DFT results

## delafossite ScCuO2 (R-3m, No. 166), [1-100] axis strained uniaxially by -2.4%
rVV10 results
cell volume per atom: 13.0 A^3/atom
lab value: unstrained ScCuO2 (R-3m): volume = 12.75 Å³/atom (diffraction)

## tungstenite (tungsten(IV) sulfide) (P63/mmc, No. 194), +1.5% biaxial strain parallel to (0001)
GFN1-xTB (tight binding) results
remark: doubtful: it relaxed to a cell whose proportions differ from the given one's by over 8%
cell volume per atom: 17.5 A^3/atom
lab value: unstrained WS2 (P63/mmc): volume = 17.68 Å³/atom (diffraction)

## monoclinic NO2 (P21/c), at 6 GPa
PET-MAD-S 1.6+D3(BJ) (machine-learned potential) results
cell volume per atom: 10.0 A^3/atom
lab value: NO2 (P21/c) at ambient pressure: volume = 13.54 Å³/atom (228 K, diffraction)

## Ag2CdSnSTe3 (Cm, No. 8), [010] axis strained uniaxially by -3%
PET-OMat-S (machine-learned potential) results
cell volume per atom: 31.8 A^3/atom

## HfTiAu2 (P4mm, No. 99)
HSE06 hybrid DFT results
cell volume per atom: 18.1 A^3/atom

## SnBi2Se2Te2 (R3m, No. 160), +0.8% biaxial strain parallel to (0001)
optB86b-vdW results
cell volume per atom: 31.3 A^3/atom

## CsI2 (C2/m, No. 12)
DFT (PBEsol) results
cell volume per atom: 52.0 A^3/atom

## La2ZnGa (Pmm2, No. 25)
PET-MAD-S 1.6 (machine-learned potential) results
cell volume per atom: 25.2 A^3/atom

## MgLaRhGe2 (I-4m2, No. 119)
r2SCAN meta-GGA results
cell volume per atom: 19.8 A^3/atom

## HfIr2In (P4/mmm, No. 123)
rMS-RPBEl results
cell volume per atom: 16.8 A^3/atom

## HfSn2Te6 (P-3m1, No. 164)
rVV10 results
cell volume per atom: 32.8 A^3/atom

## Cu2ZnSiSSe3 (Cm)
r2SCAN-L results
cell volume per atom: 20.5 A^3/atom

## chalcopyrite magnesium germanium diarsenide, at a pressure of 1.5 GPa
r2SCAN meta-GGA results
cell volume per atom: 24.1 A^3/atom

## V3Zn6Al2Ga (C2/m), at 8 GPa
r2SCAN+D3(BJ) results
cell volume per atom: 12.8 A^3/atom

## Sn2InN (R-3m, No. 166)
r2SCAN+SOC results
cell volume per atom: 20.8 A^3/atom

## YZrSn (P4/nmm, No. 129)
OFR2 results
cell volume per atom: 25.6 A^3/atom

## Ga9NAs8 (P31m, No. 157)
DFT (PBEsol) results
cell volume per atom: 21.1 A^3/atom

## kesterite copper zinc tin selenide (I-4, No. 82), [001] axis strained uniaxially by -1%
r2SCAN+D3(BJ) results
cell volume per atom: 22.7 A^3/atom
lab value: unstrained Cu2ZnSnSe4 (I-42m): volume = 22.93 Å³/atom (diffraction)

## Ca3Y (Pm-3m, No. 221)
WC results
cell volume per atom: 37.1 A^3/atom

## SrZn2AlGe (Fmm2, No. 42)
DFT (PBEsol) results
remark: doubtful: it relaxed to a cell whose proportions differ from the given one's by over 8%
cell volume per atom: 19.8 A^3/atom

## C2ClNO (P-1, No. 2), at a pressure of 6 GPa
PET-OMAD-S+D3(BJ) (machine-learned potential) results
cell volume per atom: 12.3 A^3/atom

## PNS (I212121, No. 24)
MACE-MPA-0 (machine-learned potential) results
cell volume per atom: 17.9 A^3/atom

## V5Pd (Cmmm)
r2SCAN meta-GGA results
cell volume per atom: 13.4 A^3/atom

## Li2CdGeS2Se2 (C2, No. 5)
optB88-vdW results
cell volume per atom: 23.2 A^3/atom

## Ga3Al5As8 (R3m, No. 160)
PET-OMAD-S (machine-learned potential) results
cell volume per atom: 22.8 A^3/atom

## YVOSe2 (C2/m)
HSE06 hybrid DFT results
cell volume per atom: 17.9 A^3/atom

## Ta2TiWC2 (P3m1, No. 156)
DFT (PBEsol) results
cell volume per atom: 13.0 A^3/atom

## B2 AlRu (Pm-3m, No. 221)
r2SCAN meta-GGA results
cell volume per atom: 13.3 A^3/atom
lab value: volume = 13.39 Å³/atom (diffraction)

## Ag2PbSnS2Se2 (C2, No. 5)
DFT (PBEsol) results
cell volume per atom: 24.7 A^3/atom

## RhCu2Ag2 (C2/m, No. 12)
OFR2 results
cell volume per atom: 14.0 A^3/atom

## NbVBr6 (I4/mmm)
DFT (PBEsol) results
cell volume per atom: 32.8 A^3/atom

## Zr3PdAu5Al3 (Imm2)
r2SCAN meta-GGA results
cell volume per atom: 17.8 A^3/atom